DFT results

As substituting for Te (next to 4 Cd) in Hg2Cd3Te5 (space group I-4m2, #119) (x_As = 20%) was studied in RPBE, where its theoretical HOMO-LUMO gap equals 0.000 eV.
Within r2SCAN+D3(BJ), a 2D form of AuLiI4 (space group P21/c, #14) (layer count 2) is found to have a theoretical smallest valence-to-conduction band gap at the same k-point of 0.879 eV.
Within HSE06, bismuth selenoiodide(010) (space group Pnma, #62) (6.3 Å slab) is found to have a theoretical smallest valence-to-conduction band gap at the same k-point of 1.979 eV. In experiments on BiSeI (Pnma), the smallest direct gap is 1.39 eV (film, room-temperature photoluminescence peak).
Rb2Pb2Cl3IBr2 (space group Pmm2) was studied in MACE-MPA-0 (machine-learned potential), where its heat of formation equals -1.44 eV atom⁻¹.
Ge2PBr (space group Pmn21, #31) was studied in HSEsol, where its theoretical smallest valence-to-conduction band gap at the same k-point equals 1.696 eV.
B substituting for N (next to 1 Hf, 1 Ti and 4 Zr) in HfZr2Ti2N5 (space group Cm) (1 in 15) was studied in MACE-MPA-0 (machine-learned potential), where its ΔE_sub equals 1.78 eV.
NiMoWTi(110) (space group F-43m, #216) (8.7 Å slab) was studied in PBE, where its density of states within about 0.2 eV of the Fermi energy equals 1.156 states/eV per atom.
Al substituting for Ga (site 3 of 5) in In3Ga5N8 (space group P3m1) (1 in 15) was studied in PBE0@PBE, where its theoretical maximum gap around the Fermi energy equals 1.964 eV and its theoretical HOMO-LUMO gap equals 1.964 eV.
Within PBEsol, the (110) surface of L10 NiCu (space group P4/mmm) (10.5 Å film) (remark: doubtful) is found to have a density of states within about 0.2 eV of the Fermi energy of 1.374 states/eV per atom.
Within r2SCAN, a neutral Bi vacancy defect in cubic Laves phase BiAu2 (24-site supercell) is found to have a mean radial shift ⟨Δr⟩ of the defect's first neighbours (negative if inward) of -0.062 Å and a maximum atomic displacement in the host lattice of 0.140 Å.
Within LDA, BiInIr(110) (space group F-43m, #216) (4.6 Å slab) is found to have a density of states within about 0.2 eV of the Fermi energy of 0.619 states/eV per atom.
Within PBE+D3(BJ), bismuth(III) telluride (space group R-3m, #166) is found to have a theoretical Eg of 0.25 eV. Experiment gives it a band gap of 0.14 eV (rhombohedral, ceramic, 300 K, FTIR optical absorption).
Ti4V3MoN4 (space group Pmm2) was studied in AM05, where its density of states within about 0.4 eV of the Fermi energy equals 0.693 states/eV per atom.
A neutral As vacancy defect in InGaAsSb (space group R3m, #160) (28-atom supercell, referenced to the pure elements) was studied in PBE (remark: doubtful), where its defect formation energy equals 2.42 eV.
L10 NiPd(110) (5.6 Å slab) was studied in RPBE, where its magnetization M equals 0.61 μB per atom.
CdNa8Sb3 (space group P-6, #174) (long dopant–dopant distance) was studied in PET-OMat-S+D3(BJ) (machine-learned potential), where its defect pairing energy (negative when pairing is favourable) equals 0.097 eV.
Within PBEsol, bismuth arsenide(100) (space group C2/m, #12) (7.2 Å slab) is found to have a density of states within about 0.2 eV of the Fermi energy of 0.231 states/eV per atom.
TiHf2N3(001) (space group I4/mmm, #139) (20.2 Å slab) was studied in PBE, where its E_surf equals 1.16 J/m^2.
La2OS2(010) (space group Pnma, #62) (6.1 Å slab) was studied in PBEsol, where its ionization potential (IP) equals 4.87 eV.
A neutral S vacancy defect (next to 3 Pt) in Pt3TaS2Se6 (space group Pm, #6) (36-site supercell) was studied in optB88-vdW, where its density of states within about 0.4 eV of the Fermi energy equals 0.324 states/eV per atom.
Within r2SCAN, Sb substituting for Sn (site 2 of 2) in Sn4PbTe5 (space group I4/mmm, #139) (x_Sb = 12.5%) (remark: doubtful) is found to have a cell spin magnetic moment of 1 μ_B and a maximum spin magnetic moment on a single atom of 0.273 μ_B.
Within rev-vdW-DF2, Ge2NBr (space group Pmn21, #31) is found to have a cell volume per atom of 19.3 Å3/atom.
A 2D form of SiSSe (space group P3m1, #156) (layer number N = 1) was studied in r2SCAN+D3(BJ), where its theoretical Eg equals 1.04 eV.
Ga3Os(001) (space group P42/mnm, #136) (10.1 Å slab) was studied in SevenNet-l3i5 (machine-learned potential), where its E_surf equals 0.97 J/m^2.
Bi3Al2Ga2As (space group Fmm2, #42) was studied in r2SCAN (remark: doubtful: it includes the strain energy of another functional's geometry), where its mixing energy relative to GaAlBi2 and GaAlAs2 in the P-4m2 structure equals 28.15 meV per atom.
A 2D form of MoWTaS6 was studied in PBEsol, where its work function equals 5.77 eV.
CdZnO2 (space group P3m1) was studied in revPBE+D3(BJ), where its theoretical HOMO-LUMO gap equals 0.180 eV.
C substituting for N (site 4 of 4) in Ti5Hf2N7 (space group C2/m, #12) (x_C = 14.3%) was studied in PBE, where its density of states within about 0.4 eV of the Fermi energy equals 0.379 states/eV per atom.
Ge5STe4(010) (space group Cm, #8) (6.1 Å slab) was studied in LDA, where its average nearest-neighbour interatomic distance equals 2.577 Å, its slab thickness between the outermost nuclei equals 4.092 Å and its minimum nearest-neighbour distance equals 2.218 Å.
Within r2SCAN, a 2D form of CrI2Cl is found to have an electron affinity χ of 4.74 eV.
Within r2SCAN+D3(BJ), a sheet of Bi2InSbTe3Se3 (remark: doubtful) is found to have an ionization potential (IP) of 5.64 eV.
Within PBE, a 2D form of Sb2SeTe2 (remark: doubtful) is found to have an electron affinity χ of 4.26 eV.